DFT results

crystal	space group	system	functional	remark	result	measured
ordered In0.5Al0.5N	P3m1	neutral V_Al defect, supercell of 36 atoms	DFT-PBE	-	average outward breathing displacement of the defect's nearest neighbours 0.388 angstrom; largest displacement of a host atom 0.416 angstrom	-
hexagonal close-packed osmium	-	neutral N_i defect, +1.5% biaxial (0001) strain, 36-atom supercell, elemental reference states	DFT-r2SCAN	doubtful: it includes the strain energy of another functional's geometry	defect formation energy 3.33 eV	-
Ti2N2O	Cmc21	(010) surface, 9.0 Å film	DFT-PBEsol	-	surface energy σ 1.42 J/m2	-
Sc2AlN3	Immm	-	PET-OMat-S (machine-learned potential)	-	isotropic shear modulus μ (Hill approximation) 146.7 GPa; aggregate Young's modulus Y (VRH) 356.8 GPa; Poisson's ratio (Voigt–Reuss–Hill average) 0.216; longitudinal acoustic velocity (polycrystalline average) 9.882 km s⁻¹; isotropic aggregate VS 5.947 km s⁻¹; θD from elastic constants 891.3 K	-
LaCrGe3	P6_3/mmc	-	DFT (LDA)	doubtful: it includes the strain energy of another functional's geometry	E_form -0.50 eV/atom	-
GeSi2N4	P2_1/m	(010) surface plane, thickness t = 5.9 Å	DFT-PBEsol	-	conduction band minimum below the vacuum level 4.64 eV	-
CdZn2S2Se	P3m1	neutral V_S defect (next to 1 Cd and 3 Zn), supercell of 24 atoms	DFT-PBEsol	-	average outward breathing displacement of the defect's nearest neighbours -0.153 angstrom; largest displacement of a host atom 0.908 angstrom	-
GeSiN2O	Cm	neutral V_O defect (next to 2 Ge), supercell of 30 atoms	DFT-PBEsol	-	calculated largest gap near EF 2.737 eV; calculated E_LUMO − E_HOMO 2.737 eV	-
LiCuInGaO4	P3m1	-	revPBE+D3(BJ)+U	doubtful: the cell and its end members may not have kept one structure	enthalpy of mixing ΔH_mix from the P-3m1 end members Cu2InGaO4 and Li2InGaO4 0.153 meV/atom	-
Sr2TiNbO6	P4/mmm	-	DFT-PBEsol	-	atomic volume 12.4 A^3/atom	-
SiGe	Pmma	(100) surface, 7.9 Å film, hydrogen-capped	HSEsol	-	calculated band gap 1.85 eV	Si0.5Ge0.5 (alloy, amorphous): optical gap = 1.43 eV (film, hydrogenated a-Si,Ge:H, about 50 at.% Ge, magnetron sputtered, Tauc plot)
beta-indium monoselenide	-	with -4.5% equibiaxial strain applied parallel to (0001)	HSE06@PBE	-	calculated largest gap near EF 1.817 eV; calculated E_LUMO − E_HOMO 1.817 eV	unstrained InSe (P63/mmc): band gap = 1.27 eV (300 K, optical absorption)
nickel	-	thin film exposing the (0001) face, t ≈ 12 Å, outermost Ni atoms replaced with Au	DFT-r2SCAN	-	magnetization M 0.43 μB per atom	-
BaSrZrTiO6	Pmmm	-	DFT-PBEsol	doubtful: the cell and its end members may not have kept one structure	enthalpy of mixing ΔH_mix from the P4/mmm end members Ba2ZrTiO6 and Sr2ZrTiO6 1.917 meV/atom	-
GeBiSbTe4	R3m	neutral Ge_i defect, supercell of 28 atoms	rev-vdW-DF2	-	largest displacement of a host atom 0.375 angstrom	-
rocksalt lithium bromide	Fm-3m	-	PBE+D3	-	calculated largest gap near EF 4.915 eV; calculated E_LUMO − E_HOMO 4.915 eV	band gap = 7.6 eV (rock salt, mostly low-temperature values)
Li2AgIn	F-43m	Ni_Ag defect, 1 out of 8	DFT-PBEsol	-	DOS near EF (about ±0.4 eV) 0.339 states/eV per atom	-
cadmium chloride	R-3m	two-dimensional (2D) nanosheet, thickness of 2 layers	DFT-HSE06	-	calculated band gap 4.94 eV	bulk CdCl2 (R-3m): band gap = 6.4 eV (single crystal, near-normal-incidence reflectance)
AsSbSTe2	C2/m	-	PET-MAD-S 1.6 (machine-learned potential)	-	atomic volume 29.3 A^3/atom	-
VSnSe4	C2/m	two-dimensional (2D) nanosheet, 1-layer slab	DFT (LDA)	-	DOS near EF (about ±0.2 eV) 0.447 states/eV per atom; largest atomic spin magnetic moment 0.036 μ_B	-
MgAg2Al	Fm-3m	neutral Ag-on-Mg antisite, 32-atom cell	DFT-PBE	-	DOS near EF (about ±0.4 eV) 0.233 states/eV per atom	-
CoFe	Pm-3m	(110) surface plane, thickness t = 9.9 Å	DFT (LDA)	-	DOS near EF (about ±0.2 eV) 0.732 states/eV per atom; near-EF spin polarization -53.27 %; largest atomic spin magnetic moment 2.821 μ_B	-
B1 rubidium fluoride	-	-	WC	-	calculated band gap 5.71 eV	band gap = 10.0 eV (cubic NaCl)
titanium aluminide	P-6m2	(11-20) surface plane, thickness t = 10.1 Å	PET-OMat-S (machine-learned potential)	-	surface energy σ 1.48 J/m2	-